DFT results

211 MAX phase vanadium aluminum carbide, (10-10) in-plane biaxial strain of -0.5%; DFT (PBEsol); λe-ph 0.255; electronic mean free path at T = 300 K 8.352 nm
Ag3Al5 (Amm2, orthorhombic); DFT (PBEsol); λe-ph 0.407; electronic mean free path at T = 300 K 11.19 nm
Nb3Au (Cmmm, orthorhombic); DFT (PBEsol); λe-ph 0.456; electronic mean free path at T = 300 K 6.787 nm
Cu2Ni (Cmcm), on the lattice of Cu2Al; DFT (r2SCAN); λe-ph 0.086; electronic mean free path at T = 300 K 28.89 nm
ZrMoN (P4/nmm, tetragonal), uniaxial strain ∥ [110]: +0.5%; DFT (PBEsol); λe-ph 0.474; electronic mean free path at T = 300 K 7.407 nm
Nb2TaMo (Fm-3m, cubic); DFT (r2SCAN); λe-ph 0.754; electronic mean free path at T = 300 K 4.984 nm
YScZnIn (F-43m, cubic), at the lattice parameters of YScAgIn; DFT (r2SCAN); λe-ph 0.273; electronic mean free path at T = 300 K 5.258 nm
VMo3N4 (P-6m2, hexagonal), [0001]–[1-100] shear strain: +1.2%; DFT (r2SCAN); λe-ph 0.960; electronic mean free path at T = 300 K 3.409 nm
TiNbTaN3 (Cm, monoclinic); DFT (r2SCAN); λe-ph 0.423; electronic mean free path at T = 300 K 3.380 nm [experiment: TiNbTaN3 (alloy, Fm-3m): electron–phonon coupling constant 0.61 (by McMillan's formula, McMillan formula from Tc and calorimetric Debye temperature)]
Mo3W5 (Cmmm), on the lattice of Ta3W5; DFT (r2SCAN); λe-ph 0.332; electronic mean free path at T = 300 K 13.44 nm
Sr2ZnAl6 (C2/m, monoclinic), at the lattice parameters of Ca2ZnAl6; DFT (r2SCAN); λe-ph 0.333; electronic mean free path at T = 300 K 10.88 nm
TaTiSi4 (Amm2); DFT (PBEsol); λe-ph 0.522; electronic mean free path at T = 300 K 4.809 nm
TiNbMo6 (Amm2, orthorhombic); DFT (r2SCAN); λe-ph 0.284; electronic mean free path at T = 300 K 13.99 nm
fluorite-type LaH2 (Fm-3m), +1% biaxial strain in the (110) plane; DFT (r2SCAN); λe-ph 0.266; electronic mean free path at T = 300 K 7.863 nm
WMoRuNi (Pmmm, orthorhombic); DFT (r2SCAN); λe-ph 0.507; electronic mean free path at T = 300 K 7.212 nm
W7Ir (C2/m, monoclinic); DFT (r2SCAN); λe-ph 0.697; electronic mean free path at T = 300 K 3.863 nm
RuCu7 (Fm-3m, cubic); DFT (r2SCAN); λe-ph 0.199; electronic mean free path at T = 300 K 9.478 nm
nickel diphosphide (Pnnm, orthorhombic); DFT (PBEsol); λe-ph 0.163; electronic mean free path at T = 300 K 18.82 nm
rock-salt HfN (Fm-3m); DFT (r2SCAN); λe-ph 0.956; electronic mean free path at T = 300 K 4.349 nm
YPdAg4 (F-43m, cubic); DFT (r2SCAN); λe-ph 0.667; electronic mean free path at T = 300 K 5.308 nm
Ti3VCN (Imm2, orthorhombic); DFT (r2SCAN); λe-ph 0.309; electronic mean free path at T = 300 K 5.005 nm
CaCdAl4 (F-43m, cubic); DFT (PBEsol) (remark: doubtful: two programs disagree under PBEsol); λe-ph 0.750
LaCuGa (Imm2, orthorhombic); DFT (r2SCAN); λe-ph 0.355; electronic mean free path at T = 300 K 5.371 nm
beta-LiAl (Fd-3m), +2.25% biaxial strain in the (110) plane, other dimensions held; DFT (r2SCAN); λe-ph 0.250; electronic mean free path at T = 300 K 13.28 nm